First-principles data

[r2SCAN+D3(BJ)] C7H4Cl2O (No. 4), under 2 GPa: average volume per atom = 10.9 Å³/atom; vs experiment: C7H4Cl2O (P21) at ambient pressure: volume 12.56 Å³/atom (120 K, diffraction)
[r²SCAN] Ba2NiP2 (No. 139): average volume per atom = 31.9 Å³/atom